Calculated properties

NaMn3V4O12 (#204) by r²SCAN => largest atom-resolved magnetic moment 3.50 Bohr magnetons, magnetic polarization J 1.07 T, modulus of the electron spin polarization P(E_F) 100 %, FM stabilisation energy against the most favourable competing order 21 meV per magnetic atom
Fe8Co (#139) by r²SCAN => largest atom-resolved magnetic moment 2.87 Bohr magnetons, magnetic polarization J 2.56 T, modulus of the electron spin polarization P(E_F) 66 %, FM stabilisation energy against the most favourable competing order 215 meV per magnetic atom
Ca2CrNbO6 (#14) by r²SCAN => largest atom-resolved magnetic moment 2.35 Bohr magnetons, magnetic polarization J 0.00 T, FM stabilisation energy against the most favourable competing order -18 meV per magnetic atom
β-copper tetraborate by r2SCAN+U => largest atom-resolved magnetic moment 0.75 Bohr magnetons, magnetic polarization J 0.00 T, FM stabilisation energy against the most favourable competing order -7 meV per magnetic atom
CuAl2Cr3S8 (#160) by r²SCAN => largest atom-resolved magnetic moment 2.73 Bohr magnetons, magnetic polarization J 0.00 T, FM stabilisation energy against the most favourable competing order -6 meV per magnetic atom
Co2Sc2O3S2 (#44) by r²SCAN => largest atom-resolved magnetic moment 2.24 Bohr magnetons, magnetic polarization J 0.00 T, modulus of the electron spin polarization P(E_F) 0.00 %, FM stabilisation energy against the most favourable competing order -11 meV per magnetic atom
Mn2TiO6 (#162) by r2SCAN+U => largest atom-resolved magnetic moment 2.53 Bohr magnetons, magnetic polarization J 0.00 T, FM stabilisation energy against the most favourable competing order -6 meV per magnetic atom
NaCu2O2 (#62) by r²SCAN => largest atom-resolved magnetic moment 0.59 Bohr magnetons, magnetic polarization J 0.00 T, FM stabilisation energy against the most favourable competing order -5 meV per magnetic atom [expt.: ordered moment 0.56 μB (for Cu, on the magnetic Cu²⁺ site, by neutron diffraction)]
L12 FePt3 (#221) by r²SCAN => largest atom-resolved magnetic moment 3.61 Bohr magnetons, magnetic polarization J 0.00 T, modulus of the electron spin polarization P(E_F) 0.00 %, FM stabilisation energy against the most favourable competing order -36 meV per magnetic atom [expt.: ordered moment 3.3 μB (for Fe, neutron diffraction); FePt3 (disordered, Fm-3m): saturation moment per atom 1 μB (disordered by plastic deformation, 24.9 at.% Fe)]
tetragonal strontium nickel tungstate by r²SCAN => largest atom-resolved magnetic moment 1.66 Bohr magnetons, magnetic polarization J 0.00 T, FM stabilisation energy against the most favourable competing order -24 meV per magnetic atom [expt.: ordered moment 1.9 μB (for Ni, give or take 0.2, at 1.5 K, by neutron diffraction, on a powder)]
Sm3CoGa2 (Pnma) by r²SCAN (remark: 4f moments left out) => largest atom-resolved magnetic moment 1.40 Bohr magnetons, magnetic polarization J 0.00 T, modulus of the electron spin polarization P(E_F) 0.00 %, FM stabilisation energy against the most favourable competing order -17 meV per magnetic atom
MnCoB (#69) by r²SCAN => largest atom-resolved magnetic moment 2.86 Bohr magnetons, magnetic polarization J 0.80 T, modulus of the electron spin polarization P(E_F) 52 %, FM stabilisation energy against the most favourable competing order -25 meV per magnetic atom
LiTm3In4 (#123) by r²SCAN (remark: 4f moments left out; the magnetic order is undecided) => largest atom-resolved magnetic moment 0.18 Bohr magnetons, magnetic polarization J 0.02 T, modulus of the electron spin polarization P(E_F) 18 %
LiVSiO4 (#63) by r2SCAN+U+rVV10 => largest atom-resolved magnetic moment 1.51 Bohr magnetons, magnetic polarization J 0.00 T, FM stabilisation energy against the most favourable competing order -44 meV per magnetic atom
MgNi4O8 (#166) by HSE06 => largest atom-resolved magnetic moment 1.71 Bohr magnetons, magnetic polarization J 0.00 T, FM stabilisation energy against the most favourable competing order -5 meV per magnetic atom
antiperovskite Mn4N (Pm-3m) by r²SCAN => largest atom-resolved magnetic moment 4.25 Bohr magnetons, magnetic polarization J 1.08 T, modulus of the electron spin polarization P(E_F) 19 %, FM stabilisation energy against the most favourable competing order -172 meV per magnetic atom [expt.: ordered moment 0.9 μB (perovskite type, for Mn, Mn(f) site, antiparallel to Mn(e)), saturation magnetisation 0.23 T (cubic, 298 K)]
Cs2CuF6 (#139) by r²SCAN (remark: the magnetic order is undecided) => largest atom-resolved magnetic moment 0.52 Bohr magnetons, magnetic polarization J 0.07 T, FM stabilisation energy against the most favourable competing order 0.0 meV per magnetic atom
MnCo2Ga4 (#166) by r²SCAN => largest atom-resolved magnetic moment 3.29 Bohr magnetons, magnetic polarization J 0.00 T, modulus of the electron spin polarization P(E_F) 0.00 %, FM stabilisation energy against the most favourable competing order -22 meV per magnetic atom
Cs2VF5 (#62) by r2SCANh => largest atom-resolved magnetic moment 1.51 Bohr magnetons, magnetic polarization J 0.00 T, FM stabilisation energy against the most favourable competing order -6 meV per magnetic atom
Ti2S3 (titanium(III) sulfide) (#12) by r²SCAN (remark: the magnetic order is undecided) => largest atom-resolved magnetic moment 0.23 Bohr magnetons, magnetic polarization J 0.00 T, modulus of the electron spin polarization P(E_F) 0.00 %, FM stabilisation energy against the most favourable competing order -2 meV per magnetic atom
CoOs3 (#187) by r²SCAN => largest atom-resolved magnetic moment 1.72 Bohr magnetons, magnetic polarization J 0.36 T, modulus of the electron spin polarization P(E_F) 13 %, FM stabilisation energy against the most favourable competing order 24 meV per magnetic atom
Mn7GeN2 (#123) by r²SCAN => largest atom-resolved magnetic moment 4.07 Bohr magnetons, magnetic polarization J 0.24 T, modulus of the electron spin polarization P(E_F) 18 %, FM stabilisation energy against the most favourable competing order -120 meV per magnetic atom
ScNi4Au (#216) by r²SCAN (remark: the magnetic order is undecided) => largest atom-resolved magnetic moment 0.39 Bohr magnetons, magnetic polarization J 0.19 T, modulus of the electron spin polarization P(E_F) 63 %, FM stabilisation energy against the most favourable competing order 1.6 meV per magnetic atom
CrO2 (chromium dioxide) (#62) by HSE06 => largest atom-resolved magnetic moment 1.76 Bohr magnetons, magnetic polarization J 0.75 T, FM stabilisation energy against the most favourable competing order 28 meV per magnetic atom [expt.: CrO2 (rutile, P42/mnm): saturation magnetisation 0.647 T (293 K)]
Mn4N3 (#139) by r²SCAN => largest atom-resolved magnetic moment 3.34 Bohr magnetons, magnetic polarization J 0.124 T, modulus of the electron spin polarization P(E_F) 46 %
Ce3Al4Si6 (P-3m1) by r²SCAN (remark: the magnetic order is undecided) => largest atom-resolved magnetic moment 1.00 Bohr magnetons, magnetic polarization J 0.13 T, modulus of the electron spin polarization P(E_F) 21 %, FM stabilisation energy against the most favourable competing order 1 meV per magnetic atom
Y5Sb3 (P63/mcm) by r²SCAN (remark: the magnetic order is undecided) => largest atom-resolved magnetic moment 0.26 Bohr magnetons, magnetic polarization J 0.07 T, modulus of the electron spin polarization P(E_F) 13 %, FM stabilisation energy against the most favourable competing order 1 meV per magnetic atom
CoC6O2N6H8 (#12) by r2SCAN+rVV10 (remark: the magnetic order is undecided) => largest atom-resolved magnetic moment 2.59 Bohr magnetons, magnetic polarization J 0.15 T, FM stabilisation energy against the most favourable competing order -1 meV per magnetic atom
Ti2V4O9 (#165) by HSE06 => largest atom-resolved magnetic moment 1.93 Bohr magnetons, magnetic polarization J 0.00 T, FM stabilisation energy against the most favourable competing order -102 meV per magnetic atom
MgIrF6 (#148) by r²SCAN (remark: the magnetic order is undecided) => largest atom-resolved magnetic moment 0.52 Bohr magnetons, magnetic polarization J 0.12 T, FM stabilisation energy against the most favourable competing order 0.0 meV per magnetic atom
CuCrS2 (R3m) by PBE0 => largest atom-resolved magnetic moment 2.82 Bohr magnetons, magnetic polarization J 0.00 T, FM stabilisation energy against the most favourable competing order -3 meV per magnetic atom [expt.: ordered moment 2.37 μB (for Cr, by neutron diffraction)]
Rb2Cu9CdV6O26 (#6) by r2SCAN+U (remark: the magnetic order is undecided) => largest atom-resolved magnetic moment 0.73 Bohr magnetons, magnetic polarization J 0.02 T, FM stabilisation energy against the most favourable competing order -8 meV per magnetic atom